First-principles data

When Ac2Cd2AsPO2 in Imma is calculated with SevenNet-0 (machine-learned potential), the volume is 21.9 Å³/atom. When Mo4TaW3 in Immm, orthorhombic is calculated with PET-MAD-S 1.6 (machine-learned potential), the volume is 16.1 Å³/atom. We ran PET-OMat-S (machine-learned potential) on Ag3Ga3In in P6_3/mmc, hexagonal and found that its volume is 20.5 Å³/atom. We ran MACE-MPA-0 (machine-learned potential) on IrRhV6 in Pm-3, cubic and found that its volume is 13.4 Å³/atom. When Hf2Ir5Ta in Pbam, orthorhombic is calculated with PBEsol, the volume is 15.9 Å³/atom. When NbVSi in Pnma is calculated with PET-OMat-S (machine-learned potential), the volume is 14.9 Å³/atom. We ran PBEsol on InGa4AlAs5N in P3 and found that its volume is 21.0 Å³/atom. When MgZn3S2TeSe in Pm is calculated with PBEsol, the volume is 22.8 Å³/atom. We ran r2SCAN on CdMg3Se9Zn5 in P31m, trigonal and found that its volume is 24.5 Å³/atom. When AuCuLaPt in Cmc2_1, orthorhombic is calculated with PET-MAD-S 1.6 (machine-learned potential), the volume is 20.1 Å³/atom. When CNTaTi in R3m, rhombohedral is calculated with r2SCAN, the volume is 10.4 Å³/atom. When AlGe2Sc3Se2 in I4/mmm, tetragonal is calculated with r2SCAN, the volume is 20.5 Å³/atom. When ordered Ba3Mo0.5W0.5O6 in R-3, rhombohedral is calculated with vdW-DF3-opt1, the volume is 18.2 Å³/atom. We ran PBEsol on SrMgP2O7 in C2 and found that its volume is 12.2 Å³/atom. Experimentally, SrMgP2O7 (P21/c) has a volume of 12.72 Å³/atom (293 K, diffraction). We ran PET-OMat-S (machine-learned potential) on TiWCu in P4/nmm and found that its volume is 14.8 Å³/atom. When Cu2Ag2Al3 in P1 is calculated with HSE06, the volume is 15.0 Å³/atom. We ran SevenNet-0 (machine-learned potential) on LaOBr in P4/nmm (remark: doubtful: it relaxed to a cell whose proportions differ from the given one's by over 8%) and found that its volume is 23.4 Å³/atom. In the lab, it shows a volume of 21.31 Å³/atom (diffraction). We ran r2SCAN on SSiY2 in I4_1/amd, tetragonal and found that its volume is 23.3 Å³/atom. When CdPb4S5 in I4, tetragonal is calculated with HSE06, the volume is 25.6 Å³/atom. When AlNb2Ru3 in P4/mmm, tetragonal is calculated with r2SCAN+SOC, the volume is 15.0 Å³/atom. When ordered WS1.5Te0.5 in P2/m, monoclinic is calculated with r2SCAN+D3(BJ), the volume is 19.8 Å³/atom. We ran r2SCAN+D3(BJ) on AuPd3Sr4Zn4 in Pm, monoclinic and found that its volume is 22.0 Å³/atom. When Ga2N2OSZn2 in Pm, monoclinic is calculated with HSEsol, the volume is 13.1 Å³/atom. When CdHg2STe2 in Imm2, orthorhombic is calculated with PBEsol, the volume is 31.1 Å³/atom.